DFT results

| crystal | space group | system | method | remark | result | experiment |
|---|---|---|---|---|---|---|
| Zr2TaS2Se4 | #156 | at the lattice parameters of TaMo2S2Se4 | r2SCAN+D3(BJ) | - | mean nearest-neighbor separation 2.564 Å; mean Zr-site bond distance (CN = 6) 2.617 Å | - |
| Ir | - | - | PBEsol | - | elastic stiffness constant C44 286.5 GPa; Poisson's ratio (Hill) 0.240; polycrystalline longitudinal sound velocity 5.601 km s⁻¹; polycrystalline transverse sound velocity 3.275 km s⁻¹; elastic Debye temperature θD 448.1 K | C44 = 256 GPa (single crystal, 300 K), Poisson's ratio = 0.26, longitudinal speed of sound = 5380 m/s (fcc, 293 K), transverse speed of sound = 3050 m/s (fcc), Debye temperature = 425 K (A1) |
| L10 CuAu | #123 | - | PET-MAD-S 1.6 (machine-learned potential) | - | volume per atom 15 Å3/atom | volume = 14.39 Å³/atom (diffraction) |
| W2ZrMoC4 | #10 | - | OFR2 | doubtful: it includes the strain energy of another functional's geometry | ΔHf -0.2 eV/atom | - |